Measurements on Cu2CdSiS4 (Pmn21) find a density of 4.258 g/cm³ (wurtz-stannite, 300 K, X-ray). With r2SCAN, we obtain for wurtz-stannite Cu₂CdSiS₄ a mass density of 4.30 g cm⁻³, a formation energy with respect to competing phases of -17 meV atom⁻¹ and a cohesive energy (E_coh) of 3.81 eV per atom. With the Bethe-Salpeter equation (on r2SCAN's bands, from G0W0's gap), we obtain for AlO(OH) (Pmn21) (gap: G0W0) a theoretical lowest dipole-allowed excitonic transition energy (using the G_0W_0 gap) of 8.88 eV. Calculations on rhombohedral LiScSe₂ (R3̄m) with HSE06 yield a theoretical minimum direct energy gap of 2.99 eV. With vdW-DF-cx, we obtain for orthorhombic TlHS (Cmc2₁) a mass density of 6.19 g cm⁻³. With r2SCAN, we obtain for trigonal BaSiTeO₆ (P312) (remark: without LO-TO splitting) a maximum zone-center phonon frequency (no LO-TO splitting) of 747 cm⁻¹. With r2SCAN, we obtain for Heusler LiPd₂Ga a mass density of 8.90 g cm⁻³, a formation energy with respect to competing phases of -56 meV atom⁻¹, a cohesive energy (E_coh) of 3.85 eV per atom and a total DOS at the Fermi energy of 0.44 per eV per atom. Calculations on tetragonal Na₂HgI₄ (P4̄m2) with r2SCAN with spin-orbit coupling yield a uniaxial spin fraction at the CB edge (r2SCAN) of 50 %, a CB-edge spin splitting Δ_c from r2SCAN of 21 meV, a r²SCAN spin-splitting energy ΔE at the VBM of 1 meV, a linear spin-splitting coefficient at the conduction band minimum (r2SCAN) of 0.45 eV Å and a coefficient of the k-linear term in the valence-band-edge spin splitting calculated with r2SCAN of 0.05 eV Å. Calculations on monoclinic Cs₂BiReO₆ (C2/c) with r2SCAN yield an ε_∞ of 2.99, a lowest optical phonon frequency at Γ of -26 cm⁻¹ and a highest zone-centre vibrational frequency including the LO shift of 993 cm⁻¹. With r2SCAN+rVV10, we obtain for monoclinic LiPb₂InSe₄ (C2/m) a cell volume per atom of 25 Å³/atom. With r2SCAN, we obtain for LuFe2B2 (I4/mmm) a net magnetization of 0.7 μ_B/atom. When SrIBr (Pnma) is measured, the optical gap is 5.7 eV (78 K). With HSE06, we obtain for orthorhombic SrIBr (Pnma) a theoretical minimum direct energy gap of 4.57 eV. With r2SCAN+rVV10 with independent particles and G0W0's gap, at long wavelengths, we obtain for orthorhombic AlOCl (Pca2₁) an IPA birefringence Δn(0) in the static limit of 0.061 and a zero-frequency IPA refractive index n(0) of 1.55.